Calculated properties

Sc4Au3In (R-3m), +1% biaxial strain in the (10-10) plane by r2SCAN meta-GGA -> volume 20.3 A^3/atom
LuAsO4 (I41/a) by r2SCAN meta-GGA (remark: without LO-TO splitting) -> highest Γ-point phonon frequency 824 cm⁻¹ [measured: LuAsO4 (I41/amd): highest zone-centre phonon 905 cm⁻¹ (polarised Raman)]
Cd2AlNO2 (Cmc21) by r2SCAN+D3(BJ) -> ΔEf -1.43 eV/atom
B3 BeS, -1.5% biaxial strain in the (001) plane by HSE06 hybrid DFT -> calculated band-gap energy 4.00 eV [measured: unstrained BeS (F-43m): band gap 5.5 eV]
NbW3TiC5 (P3m1) by PET-OMat-S (machine-learned potential) -> lowest Γ-point phonon frequency excluding acoustic modes (imaginary reported as negative) 74.38 cm⁻¹
Au2CuSbSe4 (I-42m), at 1 GPa by DFT (PBEsol) -> lowest Γ-point phonon frequency excluding acoustic modes (imaginary reported as negative) 22.24 cm⁻¹
HfMoN2 (Pmma) by r2SCAN meta-GGA -> ΔEf -1.14 eV/atom
TaNi2Al (Fm-3m) by DFT-LDA -> volume 12.6 A^3/atom
In3V2NiSe6 (P-62m) by DFT-LDA -> density of electronic states g(E) within roughly 0.4 eV on either side of the Fermi level 0.863 states/eV per atom, max. atomic spin moment ms 0.000 μ_B, near-EF spin polarization 20.80 %
MgAs2 (Pna21) by r2SCAN+D3(BJ)-ATM -> orientationally averaged electronic relative permittivity εr,∞ 7.823, mean long-wavelength refractive index 2.797
Nb4Ni4SiGe3 (I4mm), +1.5% uniaxial strain along [110] by optB88-vdW -> calculated band-gap energy 0.00 eV
Ni2Cd3 (P-3m1) by PET-OMat-S (machine-learned potential) -> B0 85 GPa
LiAgPtSn (F-43m) by r2SCAN meta-GGA -> density of electronic states g(E) within roughly 0.2 eV on either side of the Fermi level 0.302 states/eV per atom, ⟨vF⟩ 10.83 10⁵ m/s
rhombohedral BaBiO3, +0.8% uniaxial strain along [0001] by r2SCAN+D3(BJ) -> total energy per atom referenced to zero strain 0.429 meV per atom, tension-positive uniaxial stress 1.040 GPa
rock-salt GaN (Fm-3m), -1% biaxial strain in the (111) plane by r2SCAN meta-GGA -> total energy per atom referenced to zero strain 3.700 meV per atom, mean biaxial stress (tension positive) -6.447 GPa
TiSi4TaC6 (P3m1), -1.2% biaxial strain in the (10-10) plane by DFT (PBEsol) -> volume 11.2 A^3/atom
BaReN3 (Cmcm) by DFT-LDA -> density of electronic states g(E) within roughly 0.2 eV on either side of the Fermi level 0.332 states/eV per atom
ScCo3C (Pm-3m), on the lattice of ScRh3C by DFT (PBEsol) -> net magnetic moment μ 0.50 μB/atom
Zr2Sn2PtS10 (P-3m1), at 1.5 GPa by HSE06+D3(BJ) (remark: without LO-TO splitting) -> highest Γ-point phonon frequency 390 cm⁻¹
FrRhF6 (R-3) by r2SCAN meta-GGA -> lowest Γ-point phonon frequency excluding acoustic modes (imaginary reported as negative) -443.1 cm⁻¹
HgMg4Se4Te (Imm2) by DFT (PBEsol) -> elastic Debye temperature θD 195.5 K
Zr6C2N (P-31m) by HSE06 hybrid DFT -> calculated band-gap energy 0.00 eV
Nb2W (C2/m) by r2SCAN meta-GGA -> calculated band-gap energy 0.00 eV
B2CO (I-42d) by SevenNet-l3i5 (machine-learned potential) -> volume 6.2 A^3/atom